Calculations on Ca2Co4GaP3 (P4mm) with r²SCAN yield a shear modulus of 80 GPa and a Young's modulus of 189 GPa.
Calculations on Er2RhPt (P4/mmm) with PBE yield a volume of 20.2 Å³/atom.
With r²SCAN, we obtain for LuPS (P4/nmm, No. 129) a volume of 18.2 Å³/atom.
Calculations on AgGe$_{3}$SbTe$_{5}$ (R3m, No. 160) with r²SCAN+rVV10 yield an energy of formation of -0.05 eV/atom.
With r²SCAN, we obtain for NaCuFe$_{2}$S$_{4}$ (I-42m, No. 121) a volume of 20.1 Å³/atom.
With r²SCAN, we obtain for Fr2TlBr5 (P4/mmm) a density of 4.97 g/cm³ and an energy above competing phases of 12 meV/atom.
With HSE06, we obtain for ZrTi$_{2}$N$_{3}$I$_{3}$ (P2$_{1}$/m, No. 11) a calculated band gap of 1.10 eV.
Calculations on TiCrAs (P-62m, No. 189) with r²SCAN+rVV10 yield a shear modulus of 81.8 GPa and a Young's modulus of 202 GPa.
Calculations on NaLi$_{2}$Cu$_{3}$O$_{6}$ (C2/m, No. 12) with r²SCAN yield an energy of formation of -1.21 eV/atom.
With r²SCAN, we obtain for CeCrOsO$_{6}$ (P312, No. 149) a magnetisation μ0M in r2SCAN of 0.00 T.
Calculations on BaBiO$_{2}$I (Cmcm, No. 63) with DD-r²SCANH with spin-orbit coupling yield a calculated band gap of 4.58 eV.
Calculations on holmium scandate (Cmcm, No. 63) with the learned potential PET-OMat, at its own relaxed structure and not DFT's yield a volume in a learned potential, at its own relaxed structure of 12.04 Å³ per atom, a formation energy in a learned potential, at its own relaxed structures of -3.513 eV per atom and an energy above rivals in a learned potential, at its own relaxed structures of 72 meV per atom. When HoScO3 (Pnma) is measured, the volume is 12.26 Å³/atom (diffraction).
Calculations on lithium zirconium nitride (P-3m1, No. 164) with r²SCAN yield a net moment of 0.00 μB/atom.
With r²SCAN, we obtain for Sr$_{2}$Lu$_{4}$Hg$_{3}$O$_{11}$ (R-3m, No. 166) a volume of 16.1 Å³/atom.
With r²SCAN, we obtain for PN$_{2}$ (Pa-3, No. 205) a bulk modulus of 190 GPa.
Calculations on LiOsO$_{2}$F$_{2}$ (P-42$_{1}$m, No. 113) with r²SCAN yield a density of 6.88 g/cm³ and a cohesive energy of 4.84 eV/atom.
With r²SCAN, we obtain for LaRe$_{4}$As$_{12}$ (Im-3, No. 204) a largest atomic moment of 0.70 μB, a magnetisation of 0.16 T, a size of the spin polarisation at Fermi level of 67 % and a lead of parallel spins over the best other order of 12 meV per magnetic atom.
With r²SCAN, we obtain for MnCoPt$_{2}$Al$_{2}$ (P4/mmm, No. 123) (remark: the magnetic order is undecided) a net moment of 0.00 μB/atom.
Calculations on CuScS$_{2}$ (P3m1, No. 156) with r²SCANh yield a calculated band gap of 1.77 eV. In the lab, it shows a band gap of 2.05 eV (powder, diffuse reflection spectroscopy).
With PET-OMat, harmonic (on a structure that the potential relaxed and DFT didn't), we obtain for SrCoTe$_{2}$O$_{6}$ (P2$_{1}$/c, No. 14) a lowest optical phonon at Γ (negative if imaginary) by a learned potential of -23 cm⁻¹, a highest phonon at Γ without the LO shift by a learned potential of 699 cm⁻¹, a lowest phonon among the waves that double the cell (negative if imaginary) by a learned potential of -12 cm⁻¹, a most imaginary phonon (negative, or 0 if there is none) by a learned potential of -23 cm⁻¹ and a top of the phonon spectrum by a learned potential of 712 cm⁻¹.
Calculations on AuCl (Cmme) with r²SCAN, on the structure from r²SCAN+D4, of the electrons alone yield a refractive index in r2SCAN of 2.207 and a birefringence in r2SCAN of 0.409.
Calculations on AgMgF3 (R-3) with r²SCAN yield an energy of formation of -2.73 eV/atom.
Calculations on Mg$_{2}$TiO$_{3}$(TeO$_{3}$) (P-3, No. 147) with r²SCAN+rVV10 yield a shear modulus of 41 GPa and a Young's modulus of 101 GPa.
With r²SCAN+rVV10, we obtain for PbBi2Se4 (R-3m) an energy of formation of -0.50 eV/atom.
With r²SCAN, we obtain for Pb2TiVO6 (I4mm) a largest atomic moment of 0.69 μB, a magnetisation of 0.00 T and a lead of parallel spins over the best other order of -10 meV per magnetic atom.
Calculations on Ca$_{2}$YGe$_{2}$Si$_{2}$ (P4$_{2}$/nmc, No. 137) with r²SCAN yield a volume of 22.2 Å³/atom.
With r²SCAN, we obtain for CuMgMn3Ti3O12 (P1) (remark: the magnetic order is undecided) a net moment of 0.10 μB/atom.
With r²SCAN, we obtain for Ti$_{5}$AlSb$_{3}$ (P6$_{3}$/mcm, No. 193) a volume of 17.9 Å³/atom.
Calculations on GdPt2Si2 (P4/nmm) with r²SCAN yield a net moment of 0.00 μB/atom.
With r²SCAN+U, we obtain for nickel germanate (Fd-3m, No. 227) a density of 6.03 g/cm³ and an energy above competing phases of -49 meV/atom.
Calculations on Rb2MgZnBr6 (P4/m) with r²SCAN yield a net moment of 0.00 μB/atom.
Calculations on Pb$_{2}$MgF$_{6}$ (C2/c, No. 15) with DD-RSH-CAM with spin-orbit coupling yield a calculated band gap of 7.62 eV.